DFT results

| Compound | Symmetry | System | observed | Theory | Remark | Cell volume per atom [Å3/atom] |
|---|---|---|---|---|---|---|
| trigonal Mg3Hg3S4Se2 | #156 | - | - | r²SCAN | - | 25.5 |
| rhombohedral TiNb3CN3 | #160 | - | - | PET-MAD-S 1.6 (machine-learned potential) | - | 10.7 |
| cubic CuInC4N4 | #215 | - | - | MACE-MPA-0 (machine-learned potential) | - | 23.1 |
| γ′-TiCo3 | - | - | volume 11.80 Å³/atom (diffraction) | PET-OMat-S (machine-learned potential) | - | 11.4 |
| trigonal CaLaNi2Pb2 | #164 | - | - | PBEsol | - | 22.1 |
| monoclinic Y3ScGa2Se6 | #8 | (100) in-plane biaxial strain of +0.8% | - | PET-OMAD-S (machine-learned potential) | - | 23.4 |
| orthorhombic C4H6N2S2Sn | #59 | - | volume 13.92 Å³/atom (174 K, diffraction) | HSE06+D3 | - | 14.2 |
| monoclinic HSbS2 | #12 | - | - | PET-OMat-S+D3(BJ) (machine-learned potential) | - | 20.3 |
| tetragonal Cu5Al4 | #139 | - | - | PBEsol | - | 13.0 |
| tetragonal In7P5As2 | #119 | (100) in-plane biaxial strain of +1.5% | - | PBEsol | - | 26.7 |
| monoclinic Cs2CaZn2S4 | #12 | uniaxial [010] strain of -1% | - | r2SCAN+D3(BJ)-ATM | - | 26.1 |
| monoclinic V2Nb7 | #12 | pressurized to 2 GPa | - | r²SCAN | - | 16.8 |
| orthorhombic Sr2CoO3H | #71 | - | - | PBEsol | - | 11.8 |
| tetragonal VCrPt6 | #123 | (001) in-plane biaxial strain of -1.5% | - | HSE06 | - | 14.6 |
| monoclinic C6N6O3 | #4 | pressurized to 6 GPa | - | HSE06+D3 | doubtful: it relaxed to a cell whose proportions differ from the given one's by over 8% | 10.4 |
| monoclinic SrCa3Ru2Ga2 | #8 | - | - | HSE06 | - | 29.9 |
| NaCl-type indium(III) antimonide | - | pressurized to 1 GPa | InSb (F-43m) at ambient pressure: volume 34.12 Å³/atom (diffraction) | vdW-DF3-opt2 | - | 28.0 |
| C18H12Br4 | P-1 | at 6 GPa | - | r2SCAN+D4 | - | 9.8 |
| cubic Ba2PtNiS6 | #225 | pressurized to 1 GPa | - | r²SCAN | - | 21.1 |
| tetragonal Ti6ZnSn | #123 | - | - | PET-MAD-S 1.6 (machine-learned potential) | - | 17.1 |
| rhombohedral Ir3RuSe8 | #148 | - | - | PBEsol | - | 17.9 |
| orthorhombic IrTl2SbO8 | #65 | - | - | r²SCAN | - | 13.0 |
| 3R-gallium(II) selenide | - | uniaxial [1-100] strain of +0.8% | unstrained GaSe (P63/mmc): volume 24.13 Å³/atom (diffraction) | PET-OMat-S+D3(BJ) (machine-learned potential) | - | 24.6 |
| tetragonal CdCoSe2 | #115 | - | - | rVV10 | not the ground state | 24.3 |
| cubic ordered Zr0.75Ti0.25O2 | #215 | - | - | HSE06 | - | 10.8 |
| cubic Sc3Sn | #221 | - | - | vdW-DF2 | - | 23.8 |
| Lu3AlO6 | Cmc21 | +1.2% biaxial strain in the (100) plane | - | r²SCAN | - | 12.6 |
| CSi5 | R32 | +1% biaxial strain in the (0001) plane | - | N12 | - | 15.6 |
| tetragonal SrYFe2O5 | #123 | - | - | PBEsol | - | 11.4 |
| orthorhombic NiPt2Cu5 | #47 | - | - | PBEsol | - | 12.3 |
| cubic CaGeBr6 | #225 | - | - | PET-MAD-S 1.6 (machine-learned potential) | - | 38.4 |
| monoclinic Cs4HfO4 | #12 | - | - | MACE-MPA-0 (machine-learned potential) | - | 27.8 |